Calculated properties

Task: estimate the DFT (r2SCAN) result for cubic Li$_2$AgSn in Fm$\bar{3}$m, no. 225.
Answer: mean atomic volume 17.0 Å³/atom
When it is measured, the volume is 17.68 Å³/atom (diffraction).

Task: estimate the r2SCAN+rVV10 result for monoclinic HgBiSb in P2$_1$/m, no. 11.
Answer: calculated VBM–CBM gap 0.00 eV